At the r2SCAN level, CaLa2O4 (space group Fd-3m) shows a heat of formation of -3.46 eV/atom.

According to PBEsol, L12 Co$_3$Ti (ε_[111] = -1.5%, uniaxial) (remark: doubtful) has an a of 3.521 angstrom, a density of 8.548 g/cm^3, a longest Ti bond length in the first coordination shell of 2.499 angstrom and an average lateral strain of -0.341 %. Measurements on unstrained Co3Ti (Pm-3m) find a = 3.612 Å (295 K).